| Compound | Space group | Case | Functional | Remark | Result | experiment |
|---|---|---|---|---|---|---|
| Al$_5$N$_3$As$_2$ | I4/mmm, #139 | - | vdW-DF-cx | - | DOS within ~0.2 eV of E$_F$ 0.141 states/eV per atom | - |
| MoO$_3$ (molybdenum(VI) oxide) | Cmcm, #63 | (100)-plane biaxial strain: +1.6% | ωB97X | - | calculated VBM–CBM gap 5.9 eV | unstrained MoO3 (α, orthorhombic, Pnma): optical gap 3.1 eV (powder, 298 K, approximate, UV-Vis diffuse reflectance) |
| MoWZn$_2$N$_4$ | P-6m2, #187 | - | AM05 | doubtful: the gap is so narrow that the bands may be inverted | conduction-band effective mass 0.48 m_e | - |
| Ag3Zn6Ga2BO12 | I222 | +2.25% biaxial strain in the (010) plane, other dimensions held | SOGGA11 | doubtful: the gap is so narrow that the bands may be crossed or inverted | calculated VBM–CBM gap 0.1 eV | - |
| anatase (titania) | - | uniaxial strain ε = -1.5% along [100] | revM06 | - | absorption edge at α = 10 μm⁻¹ 6.230 eV; R(589 nm) 12.74 %; refractive index at a wavelength of 589 nm 2.110; imaginary refractive index (589 nm) 0.000; refractive index at a wavelength of 193 nm 2.948; imaginary refractive index (193 nm) 0.281 | unstrained TiO2 (anatase, I41/amd): refractive index 2.55 (visible) |
| ZnMn2SnO6 | R3 | spins ferromagnetic | hybrid DFT (HSE06) | - | conduction-band effective mass 0.85 m_e | - |
| Pb4S3Se | Pmm2 | - | r2SCAN+rVV10 | - | unit-cell parameter a 4.174 Å; cell parameter along the b axis 4.311 Å; lattice parameter c 11.83 Å; ρ$_{calc}$ 7.831 g/cm^3; nearest-neighbor distance averaged over all atoms 2.717 Å | - |
| As2TeSeBr2 | Pm | - | r2SCAN+rVV10 | - | m$_h$* (harmonic average over directions) 1.138 m_e | - |
| Sn$_6$CoLa | P4/mmm, #123 | - | DFT (PBEsol) | without LO-TO splitting | highest phonon wavenumber at q = 0 (without LO–TO splitting) 169 cm^-1 | - |
| ZrSi2 | P6422 | on the lattice of TaSi2 | HSE12s | - | DOS within ~0.2 eV of E$_F$ 0.320 states/eV per atom | - |
| Hf$_6$NO | R-3, #148 | - | DFT (PBEsol) | - | DOS within ~0.2 eV of E$_F$ 0.501 states/eV per atom; shear modulus (VRH average) 85.83 GPa; Young's modulus (Voigt–Reuss–Hill average) 218.2 GPa; elastic stiffness c11 266.8 GPa; elastic stiffness c12 106.8 GPa; elastic stiffness c13 105.8 GPa | - |
| TaAg | Cmme | - | DFT (r2SCAN) | - | polycrystalline transverse sound velocity 1.766 km s⁻¹; Debye temperature from elastic wave velocities 227.8 K | - |
| Ta2Ir5Co | Amm2 | - | DFT (r2SCAN) | - | DOS within ~0.2 eV of E$_F$ 0.429 states/eV per atom | - |
| NiRh$_2$Cs$_2$S$_4$ | Fmmm, #69 | - | hybrid DFT (HSE06) | - | largest atomic spin magnetic moment 0.763 μB | - |
| Zr$_2$Hf$_2$C$_3$O | R-3m, #166 | under 15 GPa | DFT (r2SCAN) | - | unit-cell parameter a 3.233 Å; lattice parameter c 31.49 Å; ρ$_{calc}$ 10.34 g/cm^3; nearest-neighbor distance averaged over all atoms 2.249 Å | - |
| Al$_5$Cu$_4$Rh | C2/m, #12 | (010)-plane biaxial strain: +4.5% | DFT (r2SCAN) | - | unit-cell parameter a 12.63 Å; cell parameter along the b axis 3.907 Å; lattice parameter c 7.099 Å; ρ$_{calc}$ 5.550 g/cm^3; nearest-neighbor distance averaged over all atoms 2.511 Å; shortest Cu–neighbor distance in the first coordination shell 2.498 Å | - |
| Ga$_5$In$_2$P$_6$Sb | R3m, #160 | +2.25% (0001) biaxial strain, out-of-plane dimension fixed | hybrid DFT (HSE06) | - | calculated direct band gap 0.596 eV; strain-induced change in total energy 12.10 meV per atom; mean in-plane stress σ$_∥$ (positive = tensile) 3.698 GPa | - |
| Mo2SSeTe2 | R3m | - | r2SCAN+D3(BJ) | - | conduction-band effective mass 0.86 m_e | - |
| NbAlMo6 | P4/mmm | +3% biaxial strain in the (001) plane | PET-OMat-S (machine-learned potential) | - | cell volume per atom 16 Å3/atom | - |
| Be3N2 | P63/mmc | -1.5% biaxial strain in the (0001) plane | DFT (r2SCAN) | - | cell volume per atom 7 Å3/atom | unstrained Be3N2 (Ia-3): volume 6.75 Å³/atom (diffraction) |
| Al$_6$RhIrTa$_4$ | P-3m1, #164 | - | PET-OMAD-S (machine-learned potential) | - | shear modulus (VRH average) 98.37 GPa; Young's modulus (Voigt–Reuss–Hill average) 248.6 GPa; elastic stiffness c11 292.7 GPa; elastic stiffness c12 93.22 GPa; elastic stiffness c13 123.2 GPa; elastic stiffness c33 316.2 GPa | - |
| Cu$_4$BeS$_5$ | R3m, #160 | +1% (11-20) biaxial strain, out-of-plane dimension fixed | DFT (r2SCAN) | - | calculated VBM–CBM gap 0.0 eV | - |
| AlInP$_2$ | P3m1, #156 | same cell size and shape as InAlAs$_2$ | GW (G₀W₀@HSE06) | - | calculated VBM–CBM gap 2.0 eV | In0.5Al0.5P (zincblende random alloy, F-43m): smallest direct gap 2.6 eV (film, low-temperature optical absorption) |
| BiTaO4 | P2/c | - | DFT (r2SCAN) | - | formation energy -2.4 eV atom⁻¹ | - |